Calculated properties

Experimentally, NbC (Fm-3m) has a volume of 11.16 Å³/atom (diffraction). At the SCAN level, rock-salt NbC (Fm-3m) shows an average volume per atom of 11.2 Å^3/atom.

In the lab, Cs3Cu2I5 (Pnma) shows a volume of 42.61 Å³/atom (diffraction). At the B3LYP level, orthorhombic Cs3Cu2I5 (#62) shows an average volume per atom of 49.4 Å^3/atom.